First-principles data

tetragonal AgCuIn$_{2}$Te$_{4}$ [I$\bar{4}$] by PET-OMAD-S (machine-learned potential) → polycrystalline shear modulus in the Voigt-Reuss-Hill approximation 15.83 GPa, modulus of elasticity (Hill average) 42.56 GPa, highest phonon frequency at q = 0 for the cell used in the calculation 172.2 cm⁻¹, mixing energy relative to CuInTe$_{2}$ and AgInTe$_{2}$ in the I$\bar{4}$2d structure 2.593 meV atom⁻¹, VRH Poisson's ratio 0.345, aggregate compressional wave velocity V$_{P}$ 3.329 km s⁻¹
TlBiS2 [R-3m], at 4 GPa by PET-OMAD-S (machine-learned potential) → polycrystalline shear modulus in the Voigt-Reuss-Hill approximation 25.92 GPa, modulus of elasticity (Hill average) 68.37 GPa, C$_{11}$ 103.2 GPa, C$_{12}$ 37.77 GPa, C$_{13}$ 52.70 GPa, C$_{33}$ 75.75 GPa
fergusonite NbO$_{4}$Y [C2/c] by DFT (PBEsol) → polycrystalline shear modulus in the Voigt-Reuss-Hill approximation 68.48 GPa, modulus of elasticity (Hill average) 179.0 GPa, highest phonon frequency at q = 0 for the cell used in the calculation 800.6 cm⁻¹, VRH Poisson's ratio 0.307, aggregate compressional wave velocity V$_{P}$ 6.608 km s⁻¹, polycrystalline transverse sound velocity 3.485 km s⁻¹
AlB2-type B$_{2}$Hf by PET-OMAD-S (machine-learned potential) → polycrystalline shear modulus in the Voigt-Reuss-Hill approximation 207.8 GPa, modulus of elasticity (Hill average) 477.1 GPa, C$_{11}$ 538.1 GPa, C$_{12}$ 47.72 GPa, C$_{13}$ 127.0 GPa, C$_{33}$ 364.3 GPa [experimental value: shear modulus 228 GPa, Young's modulus 500 GPa (AlB2 type)]
O3-NaO$_{2}$Rh [R$\bar{3}$m], (0001)-plane biaxial strain: +2% by DFT (PBEsol) → polycrystalline shear modulus in the Voigt-Reuss-Hill approximation 70.52 GPa, modulus of elasticity (Hill average) 175.9 GPa, C$_{11}$ 272.7 GPa, C$_{12}$ 73.49 GPa, C$_{13}$ 62.09 GPa
RhAl [P63/mmc] by PET-OMat-S (machine-learned potential) → polycrystalline shear modulus in the Voigt-Reuss-Hill approximation 65.76 GPa, modulus of elasticity (Hill average) 173.8 GPa, C$_{11}$ 230.9 GPa, C$_{12}$ 89.90 GPa, C$_{13}$ 135.6 GPa, C$_{33}$ 315.9 GPa
ZnCdTe2 [P-4m2] by PET-OMAD-S (machine-learned potential) → polycrystalline shear modulus in the Voigt-Reuss-Hill approximation 18.05 GPa, modulus of elasticity (Hill average) 47.43 GPa, C$_{11}$ 70.31 GPa, C$_{12}$ 20.18 GPa, C$_{13}$ 35.56 GPa, C$_{33}$ 59.36 GPa
wurtzite OZn, pressure: 4 GPa by DFT (PBEsol) → polycrystalline shear modulus in the Voigt-Reuss-Hill approximation 36.04 GPa, modulus of elasticity (Hill average) 100.8 GPa, C$_{11}$ 215.5 GPa, C$_{12}$ 146.5 GPa, C$_{13}$ 132.3 GPa [experimental value: OZn (P63mc) at ambient pressure: C11 207 GPa (300 K), C12 121.1 GPa (single crystal), C13 105.1 GPa (single crystal, 300 K); OZn (wurtzite, P63mc) at ambient pressure: Young's modulus 124 GPa; OZn (zincite, P63mc) at ambient pressure: shear modulus 44.2 GPa (polycrystal, 298 K, 99% dense, ultrasonic interferometry)]
c-Si by DFT (PBE) → polycrystalline shear modulus in the Voigt-Reuss-Hill approximation 62.47 GPa, modulus of elasticity (Hill average) 151.8 GPa, C$_{11}$ 152.9 GPa, C$_{12}$ 56.55 GPa, C$_{44}$ 74.32 GPa [experimental value: shear modulus 63.7 GPa (300 K), Young's modulus 179 GPa (single crystal, 298 K, whisker), C11 167.4 GPa (single crystal, 298 K), C12 64 GPa (cubic, single crystal, 298 K), C44 79.56 GPa (cubic, single crystal)]
trigonal CNNbV [P3m1] by PET-MAD-S 1.6 (machine-learned potential) → polycrystalline shear modulus in the Voigt-Reuss-Hill approximation 171.9 GPa, modulus of elasticity (Hill average) 424.6 GPa, C$_{11}$ 530.0 GPa, C$_{12}$ 197.3 GPa, C$_{13}$ 80.88 GPa, C$_{33}$ 624.9 GPa
LiCu2Si [Fm-3m] by PET-OMAD-S (machine-learned potential) → polycrystalline shear modulus in the Voigt-Reuss-Hill approximation 49.90 GPa, modulus of elasticity (Hill average) 129.8 GPa, C$_{11}$ 132.4 GPa, C$_{12}$ 96.30 GPa, C$_{44}$ 95.74 GPa, VRH Poisson's ratio 0.300
trigonal Al$_{3}$CoCu [P3m1] by SevenNet-0 (machine-learned potential) → polycrystalline shear modulus in the Voigt-Reuss-Hill approximation 40.71 GPa, modulus of elasticity (Hill average) 109.8 GPa, C$_{11}$ 171.4 GPa, C$_{12}$ 98.62 GPa, C$_{13}$ 84.77 GPa, C$_{33}$ 212.7 GPa
hexagonal Ti [P6/mmm] by PET-OMAD-S (machine-learned potential) → polycrystalline shear modulus in the Voigt-Reuss-Hill approximation 51.67 GPa, modulus of elasticity (Hill average) 132.6 GPa, structural energy difference ΔE relative to the hcp phase -19.96 meV atom⁻¹, VRH Poisson's ratio 0.283, aggregate compressional wave velocity V$_{P}$ 5.947 km s⁻¹, polycrystalline transverse sound velocity 3.270 km s⁻¹ [experimental value: shear modulus 60 GPa (polycrystal, resonant ultrasound), Young's modulus 152 GPa (polycrystal, resonant ultrasound); Ti (P63/mmc): Poisson's ratio 0.34 (>99% pure), longitudinal speed of sound 5.99 km/s (298 K), transverse speed of sound 3182 m/s (293 K)]
tetragonal ordered In$_{0.25}$Ga$_{0.5}$Al$_{0.25}$P [I$\bar{4}$2m] by DFT (PBEsol) → polycrystalline shear modulus in the Voigt-Reuss-Hill approximation 44.83 GPa, modulus of elasticity (Hill average) 113.3 GPa, C$_{11}$ 119.7 GPa, C$_{12}$ 59.27 GPa, C$_{13}$ 59.75 GPa
cubic BGa$_{3}$P$_{4}$ [P$\bar{4}$3m] by PET-OMat-S (machine-learned potential) → polycrystalline shear modulus in the Voigt-Reuss-Hill approximation 58.78 GPa, modulus of elasticity (Hill average) 144.8 GPa, highest phonon frequency at q = 0 for the cell used in the calculation 569.4 cm⁻¹, mixing energy relative to BP and GaP in the F$\bar{4}$3m structure 136.6 meV atom⁻¹, VRH Poisson's ratio 0.232, Vickers hardness (empirical model) 8.876 GPa
Nb3Sb [Pm-3n] by DFT (PBEsol) → polycrystalline shear modulus in the Voigt-Reuss-Hill approximation 89.94 GPa, modulus of elasticity (Hill average) 232.8 GPa, C$_{11}$ 338.3 GPa, C$_{12}$ 113.8 GPa, C$_{44}$ 77.52 GPa, VRH Poisson's ratio 0.294
Mg3PbSe4 [Pm-3m] by PET-OMAD-S (machine-learned potential) → polycrystalline shear modulus in the Voigt-Reuss-Hill approximation 32.68 GPa, modulus of elasticity (Hill average) 81.61 GPa, highest phonon frequency at q = 0 for the cell used in the calculation 167.3 cm⁻¹, mixing energy relative to PbSe and MgSe in the Fm$\bar{3}$m structure 99.54 meV atom⁻¹, VRH Poisson's ratio 0.248, aggregate compressional wave velocity V$_{P}$ 4.244 km s⁻¹
tetragonal InN$_{3}$Sc$_{2}$ [I4/mmm] by DFT (PBEsol) → polycrystalline shear modulus in the Voigt-Reuss-Hill approximation 132.3 GPa, modulus of elasticity (Hill average) 325.2 GPa, C$_{11}$ 400.9 GPa, C$_{12}$ 84.29 GPa, C$_{13}$ 122.8 GPa
zinc-blende CdTe [F-43m] by DFT (PBEsol) → polycrystalline shear modulus in the Voigt-Reuss-Hill approximation 14.03 GPa, modulus of elasticity (Hill average) 37.82 GPa, C$_{11}$ 52.82 GPa, C$_{12}$ 35.84 GPa, C$_{44}$ 19.64 GPa [experimental value: shear modulus 14.2 GPa, Young's modulus 37.3 GPa, C11 53.3 GPa (cubic, single crystal, 300 K, ultrasonic or resonance frequency), C12 36.5 GPa (cubic, single crystal, 300 K, ultrasonic or resonance frequency), C44 20.4 GPa (cubic)]
hexagonal Rb3Sb [P63/mmc] by DFT (PBEsol) → polycrystalline shear modulus in the Voigt-Reuss-Hill approximation 5.31 GPa, modulus of elasticity (Hill average) 13.74 GPa, C$_{11}$ 20.18 GPa, C$_{12}$ 10.41 GPa, C$_{13}$ 3.62 GPa, C$_{33}$ 24.71 GPa
tetragonal TaTiW$_{2}$ [P4/mmm] by EAM (force field) → polycrystalline shear modulus in the Voigt-Reuss-Hill approximation 100.8 GPa, modulus of elasticity (Hill average) 262.1 GPa, C$_{11}$ 366.4 GPa, C$_{12}$ 119.6 GPa, C$_{13}$ 168.1 GPa, C$_{33}$ 322.8 GPa
wurtzite HgTe [P6$_{3}$mc], using the CdTe cell parameters by PET-OMAD-S (machine-learned potential) → polycrystalline shear modulus in the Voigt-Reuss-Hill approximation 10.36 GPa, modulus of elasticity (Hill average) 28.68 GPa, C$_{11}$ 55.84 GPa, C$_{12}$ 38.97 GPa, C$_{13}$ 28.68 GPa, C$_{33}$ 67.25 GPa [experimental value: unstrained HgTe (F-43m): shear modulus 14.7 GPa, Young's modulus 39.4 GPa (290 K, Hill average from single-crystal stiffnesses)]
cubic RuSe$_{2}$ [Pa$\bar{3}$], pressure: 1.5 GPa by PET-OMAD-S (machine-learned potential) → polycrystalline shear modulus in the Voigt-Reuss-Hill approximation 103.5 GPa, modulus of elasticity (Hill average) 253.4 GPa, C$_{11}$ 327.4 GPa, C$_{12}$ 65.76 GPa, C$_{44}$ 88.43 GPa, VRH Poisson's ratio 0.224
rock-salt IK by DFT (PBEsol) → polycrystalline shear modulus in the Voigt-Reuss-Hill approximation 6.12 GPa, modulus of elasticity (Hill average) 15.73 GPa, C$_{11}$ 29.64 GPa, C$_{12}$ 3.51 GPa, C$_{44}$ 3.48 GPa [experimental value: shear modulus 6.21 GPa, Young's modulus 14 GPa, C11 27.1 GPa (cubic, single crystal, 300 K), C12 4.3 GPa (adiabatic), C44 3.64 GPa (cubic, single crystal, 300 K)]